DFT results

| Crystal | Symmetry | Functional | Result | measured |
|---|---|---|---|---|
| Sr2CuO2Br2 | I4/mmm | r2SCAN+D3 | lattice constant a 3.969 Å; lattice constant c 17.293 Å | a = 3.991, c = 17.136 Å (diffraction) |
| Ba2TiO4 | P21/c | BEEF-vdW | lattice constant a 6.237 Å; lattice constant b 7.766 Å; lattice constant c 12.033 Å; cell angle β 117.55 degrees | - |
| HoCoO3 | Pnma | MS2 | lattice constant a 5.384 Å; lattice constant b 7.335 Å; lattice constant c 5.094 Å | a = 5.416, b = 7.375, c = 5.144 Å (diffraction, on the paper's own axes) |
| TlGaTe2 | I4/mcm | PBE0 | lattice constant a 8.582 Å; lattice constant c 6.888 Å | a = 8.43, c = 6.858 Å (TlSe type, 298 K, X-ray powder diffraction) |
| lawsonite (CaAl2Si2O7(OH)2·H2O) | Cmcm | PBEsol | lattice constant a 5.824 Å; lattice constant b 8.826 Å; lattice constant c 13.116 Å | a = 5.854, b = 8.797, c = 13.139 Å (diffraction, on the paper's own axes) |
| LiZnN | F-43m | BLYP | lattice constant a 4.983 Å | a = 4.877 Å (C1_b, ordered) |
| BaV2O5(SeO3) | Pnma | BLYP | lattice constant a 14.403 Å; lattice constant b 5.467 Å; lattice constant c 9.609 Å | a = 13.929, b = 5.379, c = 8.985 Å (296 K, diffraction, on the paper's own axes) |
| AlSb | F-43m | r2SCAN0 | lattice constant a 6.146 Å | a = 6.142 Å (zincblende, 298 K) |